Within DFT-PBE, orthorhombic Co4RuSi10 in #71 (-1.5% biaxial strain in the (001) plane) is found to have an electronic DOS in a window of about ±0.4 eV centered on the Fermi energy of 0.415 states/eV per atom, a strain energy of 5.054 meV per atom and an average of the two in-plane principal stresses (tension taken as positive) of -4.171 GPa.

hexagonal close-packed tin was studied in SevenNet-0 (machine-learned potential), where its lowest optical phonon frequency at Γ (imaginary shown as negative) equals 28.47 cm^-1.

alpha-WB in I41/amd was studied in rev-vdW-DF2, where its calculated bandgap equals 0.00 eV. In experiments on it, the band gap is 0 eV (a metal, no gap).

Within PET-OMat-S (machine-learned potential), orthorhombic V3NbO8 in #65 is found to have a K0 of 216 GPa.

wurtzite gallium nitride was studied in DFT-PBE, where its static relative permittivity equals 10.9. In experiments on it, the static permittivity is 9 (wurtzite).

Within MACE-MPA-0 (machine-learned potential), trigonal Al3Ga2BAs6 in #156 (+2.25% shear strain between [11-20] and [1-100]) is found to have a strain energy of 1.083 meV per atom and a shear stress component of 0.695 GPa.

Within DFT (LDA), rock-salt sodium fluoride in #225 is found to have a calculated Eg^dir of 5.979 eV. In the lab, NaF (Fm-3m) shows a band gap of 11.9 eV.

Within DFT-r2SCAN, CsVMoO6 in Imma is found to have a magnetic moment per atom of 0.00 Bohr magnetons per atom.

Within HSE06@PBE, monoclinic Sn4Ge4Se7Te in #6 (+1% uniaxial strain along [100]) is found to have a calculated bandgap of 1.09 eV.

Within PET-OMAD-S (machine-learned potential), CuMg4As3 in P-6m2 is found to have a mean atomic volume of 21.1 Å³ per atom.

Within PBE0@PBE, tetragonal SnZnO2 in #99 is found to have a calculated bandgap of 2.96 eV.

trigonal GaInN2 in #156 (at 3 GPa) was studied in GW (G0W0@LDA), where its calculated bandgap equals 1.10 eV. Measurements on In0.5Ga0.5N (alloy, wurtzite, P63mc) find a band gap of 1.75 eV (film, 295 K, optical absorption).

Within PET-OMAD-S (machine-learned potential), InB2N2P in P3m1 is found to have a mean atomic volume of 11.0 Å³ per atom.

alpha-iron (+2.25% uniaxial strain along [110]) was studied in SCAN (remark: doubtful: it includes the strain energy of another functional's geometry), where its strain energy equals -2.788 meV per atom.

Sb4S3Se3 in P21/m (-0.5% biaxial strain in the (001) plane) was studied in PET-MAD-S 1.6+D3(BJ) (machine-learned potential), where its strain energy equals 0.270 meV per atom and its average of the two in-plane principal stresses (tension taken as positive) equals -0.332 GPa.

orthorhombic potassium niobate in #38 (-2.25% biaxial strain in the (100) plane) was studied in DFT-r2SCAN, where its calculated Eg^dir equals 2.799 eV.

Within PBEsol+U, triclinic HFeO2 in #2 (at 2 GPa) is found to have a magnetic moment per atom of 0.00 Bohr magnetons per atom.

A two-dimensional crystal of YTe2I2 was studied in DFT-PBEsol, where its VBM depth below vacuum equals 5.56 eV.

monoclinic Zr5HfC3N3 in #8 was studied in PET-OMAD-S (machine-learned potential) (remark: without LO-TO splitting), where its highest phonon wavenumber at q = 0 (without LO–TO splitting) equals 638 cm^-1.

Within LAK, a two-dimensional crystal of tungsten diselenide is found to have an EA of 3.64 eV.

Within MACE-MPA-0 (machine-learned potential), Ag3NO4 in P-43n (remark: without LO-TO splitting) is found to have a highest phonon wavenumber at q = 0 (without LO–TO splitting) of 677 cm^-1.

tetragonal AgNaSe in #129 was studied in DFT-PBE, where its formation enthalpy equals -0.62 eV per atom.

Within DFT-r2SCAN, monoclinic YGaIn2N4 in #6 (-2% uniaxial strain along [001]) is found to have a maximum first-shell In–neighbour separation r_max of 2.181 angstrom and an average Poisson strain of 0.772 %.

rock-salt silver chloride in #225 was studied in DFT-PBE, where its static relative permittivity equals 14.9. Measurements on AgCl (Fm-3m) find a static permittivity of 11.2 (293 K, at 10 kHz).